| Compound | Space group | Case | Method | Remark | Result | observed |
|---|---|---|---|---|---|---|
| Pb6SSe5 | C2/m | - | MACE-MPA-0 (machine-learned potential) | - | B<sub>0</sub> 44 GPa | - |
| quartz-type GeO<sub>2</sub> | - | (0001)-oriented surface, 7.6 Å thick film | r2SCAN | - | surface energy per unit area 1.03 J/m² | - |
| B4 MgO | - | (10-10)-oriented surface, 8.6 Å thick film | PBE | - | electron affinity χ 2.55 eV | MgO (rocksalt, Fm-3m): electron affinity = 0.85 eV (300 K) |
| monoclinic Mo<sub>2</sub>S<sub>3</sub>Se | P2<sub>1</sub>/m | isolated sheet, 1 layer thick | r2SCAN | doubtful | ionization energy 6.17 eV | - |
| monoclinic GeSi<sub>5</sub>N<sub>8</sub> | Pm | neutral nitrogen monovacancy (site 1 of 8), 28-atom supercell | PBE | - | mean outward relaxation of the nearest neighbours around the defect -0.074 angstrom; maximum host-atom displacement 0.207 angstrom | - |
| orthorhombic NaSi<sub>2</sub>N<sub>3</sub> | Cmc2<sub>1</sub> | (110)-oriented surface, 4.8 Å thick film | LDA | - | ionization energy 4.53 eV | - |
| orthorhombic NbTi<sub>3</sub>Si<sub>2</sub>Ge<sub>2</sub> | Pmmm | - | PBEsol | - | average DOS within approximately ±0.4 eV of the Fermi level 0.602 states/eV per atom | - |
| rhombohedral ZrSn<sub>3</sub>Te<sub>8</sub> | R-3m | arsenic substitutional on tellurium (next to 3 Sn), doped with 6.25% arsenic | PBEsol | - | a 7.921 angstrom; c-axis length 20.31 angstrom; ⟨d<sub>NN</sub>⟩ (dopant site, 3-fold coordination) 2.726 angstrom; volume change per atom -0.931 % | - |
| Pt3NiSi4 | P21/m | (010) surface, 3.5 Å film | PBEsol | - | average DOS within approximately ±0.2 eV of the Fermi level 0.386 states/eV per atom | - |
| hexagonal WMo<sub>3</sub>N<sub>4</sub> | P-6m2 | (11-20)-oriented surface, 4.3 Å thick film | PBEsol | - | work function φ 4.16 eV | - |
| monoclinic WMoSe<sub>2</sub>Te<sub>2</sub> | Pm | isolated sheet, 2-layer | PBE0@PBE | doubtful | electron affinity χ 3.17 eV | - |
| orthorhombic HfZrTi<sub>2</sub>O<sub>8</sub> | Cmm2 | bismuth substitutional on hafnium, 1 of 4 replaced | r2SCAN | doubtful: two programs disagree under PBEsol | ΔE<sub>sub</sub> 8.84 eV | - |
| trigonal TiSnS<sub>3</sub>Se | P3m1 | nitrogen substitutional on sulfur (site 1 of 3), doped at 1 in 12, biaxially strained by +1.6% in the (0001) plane | optB88-vdW | doubtful | total spin magnetic moment of the cell 0.355 μ_B; highest spin magnetic moment among all atomic sites 0.232 μ_B | - |
| trigonal HfZrTiN<sub>3</sub> | P3m1 | (11-20)-oriented surface, 4.7 Å thick film | optB88-vdW | - | work function φ 3.52 eV | - |
| trigonal Sn<sub>3</sub>SSe<sub>5</sub> | P31m | isolated sheet, 1 layer thick | r2SCAN+rVV10 | doubtful: it includes the strain energy of another functional's geometry | heat of formation -0.41 eV per atom | - |
| orthorhombic Au<sub>3</sub>Bi | Pmmn | (100)-oriented surface, 6.8 Å thick film | PBEsol | doubtful | average DOS within approximately ±0.2 eV of the Fermi level 0.414 states/eV per atom | - |
| monoclinic WMoS<sub>4</sub> | Cm | isolated sheet, 2-layer | HSE06@PBE | - | calculated VBM–CBM gap 1.79 eV | WMoS4 (alloy, P63/mmc): band gap = 2.2 eV (1 layer, 300 K, scanning tunnelling spectroscopy) |
| tetragonal HfO<sub>2</sub> | - | (100)-oriented surface, 7.1 Å thick film | rSCAN | - | electron affinity χ 1.87 eV | HfO2 (phase not stated): electron affinity = 2.7 eV |
| hexagonal NaO | P-62m | neutral sodium monovacancy (site 2 of 2), 36-atom supercell | PBE | - | total spin magnetic moment of the cell 0.945 μ_B; highest spin magnetic moment among all atomic sites 0.105 μ_B | - |
| tetragonal CoCu<sub>2</sub> | I4/mmm | (001)-oriented surface, 5.6 Å thick film | PBE | - | ⟨d<sub>NN</sub>⟩ 2.493 angstrom; distance between the top and bottom atomic planes of the slab 3.614 angstrom; minimum distance between any two atoms 2.493 angstrom | - |
| sinoite (Si<sub>2</sub>N<sub>2</sub>O) | - | (010)-oriented surface, 11.0 Å thick film | PBEsol+D3(BJ) | doubtful: it includes the strain energy of another functional's geometry | surface energy per unit area 2.55 J/m² | - |
| trigonal Si<sub>3</sub>GeSn<sub>2</sub> | P3m1 | (11-20)-oriented surface, 4.2 Å thick hydrogen-passivated film | MACE-MPA-0 (machine-learned potential) | - | excess energy per unit surface area vs. the bulk and free H<sub>2</sub> molecules 0.133 J/m² | - |
| tetragonal Co<sub>2</sub>HfSi<sub>2</sub> | I4/mmm | (100)-oriented surface, 3.7 Å thick film | PBE | doubtful: it includes the strain energy of another functional's geometry | surface energy per unit area 2.35 J/m² | - |
| monoclinic WCrSi<sub>4</sub> | C2/m | (100)-oriented surface, 3.8 Å thick film | SevenNet-l3i5 (machine-learned potential) | - | surface energy per unit area 1.20 J/m² | - |
| orthorhombic Pb<sub>3</sub>Se<sub>2</sub>Te | Immm | (100)-oriented surface, 6.7 Å thick film | PBE | - | electron affinity χ 4.42 eV | - |
| tetragonal Cu<sub>2</sub>ZnGeSe<sub>4</sub> | I-4 | - | LDA | - | a 5.507 angstrom; c-axis length 10.92 angstrom | a = 5.61 Å (X-ray diffraction) |
| monoclinic HfZrGe<sub>2</sub>O<sub>8</sub> | C2 | neutral fluorine interstitial, 24-atom supercell | r2SCAN | - | total spin magnetic moment of the cell 1 μ_B; highest spin magnetic moment among all atomic sites 0.262 μ_B | - |
| rhombohedral In<sub>2</sub>AlGaO<sub>6</sub> | R3 | - | r2SCAN | doubtful | hole effective mass (harmonic mean over directions) 1.714 mₑ | - |
| orthorhombic GeS | Pnma | - | rSCAN | - | m<sub>e</sub>* 0.27 mₑ | - |
| orthorhombic GeSiO<sub>4</sub> | Cmmm | (010)-oriented surface, 6.2 Å thick film | PBE | - | ⟨d<sub>NN</sub>⟩ 1.793 angstrom; distance between the top and bottom atomic planes of the slab 5.630 angstrom; minimum distance between any two atoms 1.696 angstrom | - |
| baddeleyite (ZrO<sub>2</sub>) | - | (010)-oriented surface, 5.2 Å thick film | rigid-ion Morse (force field) | - | surface energy per unit area 3.77 J/m² | ZrO2 (monoclinic, P21/c): mean surface energy = 1.9 J/m² (surface enthalpy, derived from experimental data) |
| Ta2Mo2Se5S3 | - | sheet | r2SCAN | doubtful: it includes the strain energy of another functional's geometry | heat of formation -0.90 eV per atom | - |